DFT results

According to r2SCAN meta-GGA, SnTe₄Zr [I-4] (cell parameters taken from TiSnTe₄) (remark: without LO-TO splitting) has a top zone-centre optical mode of 228 cm⁻¹.
According to r2SCAN meta-GGA, PbO2 [Pnnm] (at 4.5 GPa) (remark: without LO-TO splitting) has a top zone-centre optical mode of 667 cm⁻¹. In the lab, PbO2 (P42/mnm) at ambient pressure shows a highest zone-centre phonon of 653 cm⁻¹ (Raman).
At the PET-OMAD-S (machine-learned potential) level, CrVO4-type AlO₄P (remark: without LO-TO splitting) shows a top zone-centre optical mode of 1172 cm⁻¹.
At the DFT-LDA level, Br₂Cl₂Cs₂Ge [I4/mmm] (remark: without LO-TO splitting) shows a top zone-centre optical mode of 144 cm⁻¹.
At the BEEF-vdW level, AuPdRhZr [Pmmm] (remark: without LO-TO splitting) shows a top zone-centre optical mode of 184 cm⁻¹.
According to r2SCAN meta-GGA, O₄PtRu [Cmmm] (under an applied pressure of 2 GPa) (remark: without LO-TO splitting) has a top zone-centre optical mode of 745 cm⁻¹.
According to DFT (PBEsol), Ba6ZrO8 [Fm-3m] (remark: without LO-TO splitting) has a top zone-centre optical mode of 538 cm⁻¹.
At the PET-MAD-S 1.6 (machine-learned potential) level, Sb₄Si₃ [Fd-3m] (remark: without LO-TO splitting) shows a top zone-centre optical mode of 313 cm⁻¹.
According to HSE06 hybrid DFT, HfNi₂Si₂ [I4/mmm] (under an applied pressure of 5 GPa) (remark: without LO-TO splitting) has a top zone-centre optical mode of 526 cm⁻¹.
According to r2SCAN meta-GGA, F₅GaRb₂ [P4/mmm] (remark: without LO-TO splitting) has a top zone-centre optical mode of 517 cm⁻¹.
At the DFT (PBEsol) level, CGePb₂ [P3m1] (remark: without LO-TO splitting) shows a top zone-centre optical mode of 468 cm⁻¹.
At the r2SCAN meta-GGA level, AsNO [P3₂] (remark: without LO-TO splitting) shows a top zone-centre optical mode of 1024 cm⁻¹.
At the r2SCAN meta-GGA level, In₂NSb [P3m1] (remark: without LO-TO splitting) shows a top zone-centre optical mode of 610 cm⁻¹.
At the DFT (PBEsol) level, GeSi₂ [Imma] (under an applied pressure of 6 GPa) (remark: without LO-TO splitting) shows a top zone-centre optical mode of 530 cm⁻¹.
At the GFN1-xTB (tight binding) level, B3 BeTe (ε_[110] = -1.5%, uniaxial) (remark: without LO-TO splitting) shows a top zone-centre optical mode of 638 cm⁻¹. Experimentally, BeTe (F-43m) has a highest zone-centre phonon of 461 cm⁻¹ (film, Raman scattering).
At the PET-MAD-S 1.6 (machine-learned potential) level, AlNb₆W [Cmmm] (remark: without LO-TO splitting) shows a top zone-centre optical mode of 319 cm⁻¹.
At the optB86b-vdW level, antifluorite Ca₂Sn (remark: without LO-TO splitting) shows a top zone-centre optical mode of 175 cm⁻¹.
According to EAM (force field), Ti3WPd2 [Cmmm] (at 3 GPa) (remark: doubtful: it relaxed to a cell whose proportions differ from the given one's by over 8%; without LO-TO splitting) has a top zone-centre optical mode of 266 cm⁻¹.
According to r2SCAN meta-GGA, Sc2InAl3N6 [P-3m1] (remark: without LO-TO splitting) has a top zone-centre optical mode of 759 cm⁻¹.
At the r2SCAN meta-GGA level, Ca₃N₂ [P-3m1] (-1.2% equibiaxial strain in (10-10)) (remark: without LO-TO splitting) shows a top zone-centre optical mode of 422 cm⁻¹.
According to r2SCAN meta-GGA, Mg3Y2Sc [P4/mmm] (remark: without LO-TO splitting) has a top zone-centre optical mode of 247 cm⁻¹.
According to r2SCAN meta-GGA, BaO₃Se [P2₁/m] (remark: without LO-TO splitting) has a top zone-centre optical mode of 803 cm⁻¹.
According to rVV10, Cl₂FOP [P2₁/c] (remark: without LO-TO splitting) has a top zone-centre optical mode of 1253 cm⁻¹.
According to PET-OMat-S (machine-learned potential), PdRh [I4₁/amd] (remark: without LO-TO splitting) has a top zone-centre optical mode of 226 cm⁻¹.
At the HSE06 hybrid DFT level, CsKSe [P42/mmc] (on the lattice of CsRbSe) (remark: without LO-TO splitting) shows a top zone-centre optical mode of 109 cm⁻¹.
According to r2SCAN meta-GGA, Mn₂OsSi [Pmmm] (+2.4% equibiaxial strain in (100)) (remark: doubtful: the run may have ended in a false, metastable or unconverged electronic or spin state; without LO-TO splitting) has a top zone-centre optical mode of 327 cm⁻¹.
According to DFT (PBEsol), BaZr2As2 [I4/mmm] (remark: without LO-TO splitting) has a top zone-centre optical mode of 262 cm⁻¹.
According to DFT (PBEsol), M'-type GdO₄Ta (shear strain of +3% between the [010] and [100] directions) (remark: without LO-TO splitting) has a top zone-centre optical mode of 793 cm⁻¹.
According to DFT (PBEsol), Cl₆Cs₂InLi [Fm-3m] (under an applied pressure of 1 GPa) (remark: without LO-TO splitting) has a top zone-centre optical mode of 289 cm⁻¹. As measured, Cl6Cs2InLi (R-3m) at ambient pressure has a highest zone-centre phonon of 321 cm⁻¹ (powder, Raman).
According to DFT (PBEsol), AlPbRe [I4mm] (remark: without LO-TO splitting) has a top zone-centre optical mode of 319 cm⁻¹.
At the SOGGA11 level, MgPd₂Pt [P4/mmm] (remark: without LO-TO splitting) shows a top zone-centre optical mode of 259 cm⁻¹.
At the SevenNet-l3i5 (machine-learned potential) level, Y2Sb [P4/nmm] (remark: without LO-TO splitting) shows a top zone-centre optical mode of 170 cm⁻¹.